Crystal & Space group & System & Theory & Remark & Work function Φ [eV] & expt. \\
\hline
monoclinic PtNiGeSi & P2$_{1}$/m & (010) surface plane, slab thickness = 5.4 Å & PBE & - & 4.68 & - \\
Co2CSe & Pmn21 & (100) surface, 5.6 Å film & PBE & - & 4.99 & - \\
GeS & - & Sb substituting for Ge in a sheet, 5.56% Sb & PBEsol & doubtful & 3.42 & - \\
AuCoAs2 & P-3m1 & (11-20) surface, 7.7 Å film & r2SCAN & - & 5.03 & - \\
L10 NiPt & P4/mmm & (110) surface plane, slab thickness = 15.4 Å & PBE & - & 5.27 & - \\
NiSO & R3m & sheet, 2 layers & rSCAN & doubtful & 5.62 & - \\
monoclinic ordered PdTe$_{0.5}$S$_{1.5}$ & P2$_{1}$ & (001) surface plane, slab thickness = 18.6 Å & PBE & doubtful: the cells may differ in a second way, such as a distortion that only some of them made, so their differences needn't come from the stated change & 4.73 & - \\
orthorhombic TiW & Cmmm & (100) surface plane, slab thickness = 4.7 Å & PBEsol & - & 3.71 & - \\
TiSb$_{2}$ & - & (101) surface slab, ~11 Å thick & PBE & - & 4.05 & - \\
orthorhombic Cu$_{2}$Al$_{3}$ & Immm & (001) surface plane, slab thickness = 20.8 Å & PBEsol & - & 4.21 & - \\
bcc In & - & (111) surface plane, slab thickness = 6.6 Å & r2SCAN & - & 3.96 & In (I4/mmm): work function 4.12 eV \\
monoclinic CoPtGeSi & P2$_{1}$ & (001) surface plane, slab thickness = 11.0 Å & PBE & - & 5.25 & - \\